Simulation summary

InB₃N₄ (#215) by DFT-PBEsol => me* 0.93 m0
Nb3Rh (Pm-3n) by WC => DOS near EF (about ±0.2 eV) 0.792 states/eV per atom
anti-ThCr2Si2-type Gd₂BiO₂, +1% uniaxial strain along [001], other dimensions held by MACE-MPA-0 (machine-learned potential) (remark: without LO-TO splitting) => highest-frequency Γ mode without LO–TO splitting 496 1/cm
Na₄BaAs₂ (#166) by DFT-PBEsol => mean atomic volume 26.5 A^3/atom
Ta5NbC4 (P4/m), at 6 GPa by DFT (LDA) => DOS near EF (about ±0.2 eV) 0.415 states/eV per atom
LiZnN (F-43m), +1% uniaxial strain along [111] by PET-OMat-S+D3(BJ) (machine-learned potential) => energy difference ΔE with respect to the unstrained lattice 0.522 meV per atom, uniaxial tensile stress (negative in compression) 1.778 GPa
NiAs-type magnesium sulfide by DFT-PBEsol (remark: without LO-TO splitting) => highest-frequency Γ mode without LO–TO splitting 410 1/cm; vs experiment: MgS (Fm-3m): highest zone-centre phonon 240 cm⁻¹ (infrared spectroscopy)
Rb₄ZnSb₂ (#166) by B1WC => mean atomic volume 46.3 A^3/atom
Sb8Te5S7 (Pm) by r²SCAN+D3(BJ) => crystallographic density Dx 5.240 g/cm^3, mean distance to the closest neighbouring atom 2.621 Å, lattice parameter a 11.42 Å, unit cell dimension b 4.009 Å, c-axis lattice parameter 12.71 Å, interaxial angle β in the conventional cell 90.22 deg
SrPdIn (#187) by SevenNet-l3i5 (machine-learned potential) (remark: doubtful: it relaxed to a cell whose proportions differ from the given one's by over 8%; without LO-TO splitting) => highest-frequency Γ mode without LO–TO splitting 115 1/cm
Pt₂Al (#139) by DFT-r2SCAN => frequency of the lowest Γ-point optical mode (negative values denote imaginary frequencies) 66.92 1/cm, ab-plane electron-phonon resistivity at 300 K 4.390 μΩ-cm, ρph(300 K) along c 6.443 μΩ-cm, electron-phonon coupling constant λ 0.265, electronic MFP λe (T = 300 K) 19.40 nm
YTiInAl (#99) by r²SCAN+D3(BJ)-ATM (remark: not the ground state) => mean atomic volume 21.1 A^3/atom
Ag₃B (#182) by OFR2 => mean atomic volume 15.2 A^3/atom
RuCo₃Ni₂ (#156) by PET-OMat-S (machine-learned potential) => frequency of the lowest Γ-point optical mode (negative values denote imaginary frequencies) 77.19 1/cm
TaMo₄ (#166) by MACE-MPA-0 (machine-learned potential) => formation energy from the elements -0.10 eV atom⁻¹
HfTaNbC₃ (#107) by DFT-PBEsol => DOS near EF (about ±0.2 eV) 0.308 states/eV per atom, polycrystalline shear modulus in the Voigt-Reuss-Hill approximation 217.9 GPa, aggregate Young's modulus Y (VRH) 527.5 GPa, elastic stiffness c11 573.6 GPa, elastic stiffness c12 215.0 GPa, elastic stiffness c13 119.7 GPa